First-principles data

Compound	Symmetry	Case	experiment	Functional	Result
HgCd₂Te₃	Cc	-	-	DFT-r2SCAN	optical dielectric constant calculated with r2SCAN 9.21
MoP	P-6m2	(11-22) surface	-	r²SCAN+rVV10	work function 4.60 eV
ordered Sc₀.₂₅Al₀.₇₅N	Cm	-	-	a fit to the RPA's screening (on r²SCAN's bands)	range-separation parameter 1.38 Å⁻¹
TlEr₃Te₂	C2/m	-	-	r²SCAN+rVV10	ΔEf -1.19 eV per atom
Pa₂SnSb₃	P4̄m2	-	-	r²SCAN, from the Fermi surface	average Drude plasma frequency 3.00 eV
Ca4Cu3Al	Pmm2	-	-	DFT-r2SCAN	shear modulus G 16 GPa; modulus of elasticity in tension 43 GPa
Zr3Al2N	P4132	(310) surface	-	DFT-r2SCAN	surface energy 1.91 J/m²
Ba₄SrSn₅O₁₅	P4/mmm	-	-	DFT-r2SCAN	mean atomic volume 14.0 Å³ per atom
Mg₃MoN₄	Pmn2₁	-	-	DFT-HSE06	calculated band-gap energy 4.27 eV
Mg₂HgZnSe₄	I4̄2m	-	-	r²SCAN+rVV10	ΔEf -0.98 eV per atom
NaTlS3	Cm	-	-	r²SCAN+rVV10	hole effective mass in the lightest direction 1.33 m_e; effective hole mass mh* along the direction of largest mass 5.71 m_e; absolute VBM offset between spin channels 0.00 eV; vertical energy spacing from the valence band edge to the next band below 1.06 eV
Rb₃(CO₃)F	R3̄c	-	volume = 18.92 Å³/atom (diffraction)	DFT-r2SCAN	mean atomic volume 18.7 Å³ per atom
RbBiO₂	C2/c	-	-	r²SCAN, with faces that a learned potential relaxed and DFT didn't	nanoparticle formation energy ΔEf at a size of 5 nm, using slab models relaxed only with a machine-learned interatomic potential -1.400 eV per atom
weberite-type La₃TaO₇	-	Li at an interstitial site (Liᵢ)	-	the study of a defect (r²SCAN, against HSE06's band edges, with one trapped carrier's self-interaction removed)	defect formation energy E_f (EF at midgap, most favorable chemical potentials) -1.30 eV; interstitial formation energy at mid-gap (elemental reference) -1.89 eV
CaNi₃Zn₂	P6/mmm	-	-	DFT-r2SCAN	crystallographic density Dx 6.60 g/cm3; energy above the lowest-energy combination of other phases -12 meV/atom; cohesive energy 3.42 eV per atom; DOS(EF) 0.53 per eV per atom
MgHfBr₆	P3̄1c	-	-	r²SCAN+rVV10	mean atomic volume 29.6 Å³ per atom
Cs₂ZnBr₄(010) slab	Pnma	-	-	r²SCAN+rVV10	surface energy 0.20 J/m²
Ga2MoO6	P42/mnm	-	-	DFT-r2SCAN	shear modulus G 104 GPa; modulus of elasticity in tension 269 GPa
Ba₂Fe₂OS₂F₂	I4/mmm	-	volume = 18.03 Å³/atom (diffraction)	r²SCANh	mean atomic volume 18.0 Å³ per atom
HfTi₃N(101̄) slab	C2/m	-	-	DFT-r2SCAN	H₂O adsorption energy ΔE_ads in the molecular state from r2SCAN -1.24 eV
ScRh₂Si	Cmcm	neutral vacancy on the Rh sublattice (VRh)	-	DFT-r2SCAN	change in total cell magnetization due to one vacancy 0.00 μB
orthorhombic perovskite PbZrO₃	Pbam	vanadium-for-Zr substitution	-	the study of a defect (r²SCAN, along one configuration coordinate)	full width at half maximum of the defect emission at 300 K 0.68 eV; Huang-Rhys factor of the defect 14.4
V₃GaC	Cmcm	-	-	r²SCAN+rVV10	mean atomic volume 11.9 Å³ per atom
NaInTe₂	I4/mcm	-	-	DFT-r2SCAN	crystallographic density Dx 5.13 g/cm3; energy above the lowest-energy combination of other phases 7 meV/atom; cohesive energy 2.75 eV per atom